Simulation summary

orthorhombic InCuYTbC (space group Pmmm), 1/1 SL by SevenNet-0 (machine-learned potential) → bulk modulus 84 GPa
trigonal VHfSe2S2 (space group P-3m1), 2/2 SL by PBEsol → magnetization M 0.19 μB/atom
CoNi (space group P4/nmm), 2 + 2 superlattice by r2SCAN → magnetization M 1.26 μB/atom; vs experiment: Co0.5Ni0.5 (alloy, fcc, Fm-3m): saturation moment per atom 1.173 μB (298 K)
orthorhombic silver tetrafluoroaurate (space group Pmmm), 1/1 SL by rev-vdW-DF2 → volume per atom 15.3 Å3/atom; vs experiment: AgAuF4 (I4/mcm): volume 15.12 Å³/atom (diffraction)
trigonal AlCsAsH (space group P3m1) by RPA@r2SCAN → heat of formation -0.60 eV/atom
cubic RhFeTi2 (space group Fm-3m) by LDA → near-Fermi-level density of states (DOS, window half-width ≈ 0.4 eV) 1.098 states/eV per atom, largest atomic spin magnetic moment 0.000 Bohr magnetons
trigonal K6OSeS (space group P3m1), 1/1 SL by PBEsol → heat of formation -1.05 eV/atom
monoclinic Ga2AlIr2Y2 (space group Cm) by MACE-MPA-0 (machine-learned potential) → heat of formation -0.81 eV/atom
Rb2TeSeS4 (space group P1) by mTASK → direction-averaged hole mass mh (harmonic mean) 1.413 m_0
tetragonal Ru3WTi2Ta2 (space group P4/mmm), 4/4 SL by HSE06 → calculated band gap 0.00 eV
tetragonal AuCuRb2C4 (space group P4/mmm), 1/1 SL by HSE06+BSE (remark: doubtful: differences from other cells or methods may come from unequal k-meshes, smearings or other settings) → median photon energy of the optical transitions 3.745 eV
monoclinic Ir5Cu5In2 (space group P2/c), 2/2 SL by r2SCAN → near-Fermi-level density of states (DOS, window half-width ≈ 0.4 eV) 0.766 states/eV per atom
trigonal SrNa2S2 (space group P-3m1) by SOGGA → direction-averaged hole mass mh (harmonic mean) 0.828 m_0
orthorhombic GaHg3Sr2Ba2 (space group Pmm2), 1/1 SL by LDA → near-Fermi-level density of states (DOS, window half-width ≈ 0.4 eV) 0.862 states/eV per atom
Sc2AlGaN4 (space group Pm), 1 + 1 superlattice by r2SCAN → average electron effective mass 0.35 m_0
rhombohedral RhNiAu2O4 (space group R-3m), 1/1 SL by r2SCAN (remark: doubtful: two programs disagree under PBEsol) → largest atomic spin magnetic moment 1.191 Bohr magnetons
triclinic Sn2Mg2SbPAs2 (space group P1), 2/2 SL by r2SCAN → volume per atom 28.5 Å3/atom
orthorhombic Mn2WReTa4 (space group Pmm2) by HISS+SOC → calculated band gap 0.00 eV
Ba2Co3Rh3Pb4 (space group P6/mmm), 1 + 1 superlattice by r2SCAN (remark: doubtful) → near-Fermi-level density of states (DOS, window half-width ≈ 0.4 eV) 0.589 states/eV per atom, spin polarization P close to the Fermi level -29.16 %, largest atomic spin magnetic moment 1.336 Bohr magnetons
hexagonal In4AuAg (space group P-6m2), 3/3 SL by r2SCAN+SOC (remark: doubtful: the k-mesh, or the interpolation on it, may be too coarse) → near-Fermi-level density of states (DOS, window half-width ≈ 0.4 eV) 0.308 states/eV per atom
orthorhombic PtNiMo2 (space group Pmm2), 1/1 SL by TM (remark: doubtful: it includes the strain energy of another functional's geometry) → heat of formation -0.15 eV/atom
trigonal ordered Ba0.5Sr0.5At2 (space group P-3m1), 2/2 SL by DD-r2SCANH → calculated band gap 4.77 eV
chalcopyrite magnesium silicon arsenide by HSE06 → average electron effective mass 0.33 m_0
orthorhombic Al3Hf2 (space group Fdd2) by MACE-MPA-0 (machine-learned potential) → heat of formation -0.42 eV/atom